Calculated properties

Crystal & Symmetry & System & measured & Method & Volume per atom [Å³/atom] \\
\hline
Rh$_{3}$H$_{8}$ & Pm$\bar{3}$m & - & - & r²SCAN & 7 \\
alpha-boron oxide & P3$_{1}$21 & no spin & B2O3 (P3121): volume 9.05 Å³/atom (diffraction) & r2SCAN+rVV10 & 9 \\
CaMgCdP$_{2}$ & P3m1 & - & - & HSE06 & 22 \\
KNiF$_{4}$ & Cmcm & - & - & r2SCAN+U & 13 \\